GGA-PBE gives the silver cobalt oxide AgCoO$_2$ (space group R$\bar{3}$m) a lowest optical phonon at the zone centre (negative if imaginary) of 83.14 cm⁻¹. r²SCAN predicts that a two-dimensional crystal of Ga$_2$In$_2$SSe$_3$ (+2.4% biaxial strain in its plane) (remark: doubtful) has an electron affinity of 4.64 eV. r²SCAN predicts that cubic O$_3$SrTi (+1% biaxial strain in the (001) plane) has an energy relative to the unstrained cell of 2.651 meV/atom and a mean in-plane stress, positive in tension of 3.784 GPa. r²SCAN predicts that Cl$_2$F$_2$Ti (space group Cmmm) (-0.5% biaxial strain in the (010) plane) (remark: doubtful) has a hole mass (harmonic mean over directions) of 1.501 m_e. GGA-PBE predicts that the niobium vanadium nitride NbVN$_2$ (space group Pmma) (+1.5% biaxial strain in the (010) plane) has a density of states within about 0.2 eV of the Fermi level of 0.316 states/eV per atom, an energy relative to the unstrained cell of 8.857 meV/atom and a mean in-plane stress, positive in tension of 9.694 GPa. HSE06@PBE predicts that GeO$_8$SiZr$_2$ (space group I$\bar{4}$) (+1% biaxial strain in the (100) plane) has a calculated smallest direct gap of 6.158 eV. LDA predicts that AlAsIn$_2$P$_2$ (space group Cm) (+2% uniaxial strain along [010], other dimensions held) has a calculated smallest direct gap of 0.918 eV. GGA-PBE gives α-NaOH (space group Cmcm) (+5.4% shear strain between [100] and [010]) a mean distance to the nearest neighbour of 1.426 Å, a shortest distance from O to its first shell of neighbours of 0.973 Å and a longest distance from O to its first shell of neighbours of 0.973 Å. GGA-PBEsol gives a two-dimensional crystal of indium sulfide InS a mean distance to the nearest neighbour of 2.522 Å, a height between the outermost atoms of 3.113 Å, a lattice constant a of 3.881 Å, a lattice constant b of 10.94 Å and a mean distance from the S site to its 3 nearest neighbours of 2.538 Å. r²SCAN predicts that La2Si2O7 (space group P21/m) has a volume of 14.8 Å³/atom. In experiments on La2Si2O7 (P-1), the volume is 13.17 Å³/atom (diffraction). HSE06@PBE gives Ge$_4$SnTe$_5$ (space group Cm) (+1.2% biaxial strain in the (001) plane) (remark: doubtful: the step to a band edge, which was taken from another method's bands, may not hold here) a calculated band gap of 0.78 eV. GW (G0W0@LDA) predicts that cubic Br$_3$CsPb has a calculated band gap of 2.62 eV. LDA predicts that the strontium zirconium tin oxide Sr$_2$ZrSnO$_6$ (space group P4/mmm) (on the lattice of Ba2ZrSnO6) (remark: without LO-TO splitting) has a top optical phonon of 773 cm-1. GGA-PBE gives Ge15Si (space group P3m1) (-2.4% biaxial strain in the (0001) plane) a mean in-plane stress, positive in tension of -4.066 GPa. r²SCAN predicts that the thorium germanide Th$_3$Ge$_2$ (space group P4/mbm) (-2.25% biaxial strain in the (001) plane, other dimensions held) (remark: without LO-TO splitting) has a top optical phonon of 202 cm-1. GGA-PBE gives MgSSeZn (space group Pmm2) (+2% uniaxial strain along [001]) a static permittivity of 8.6.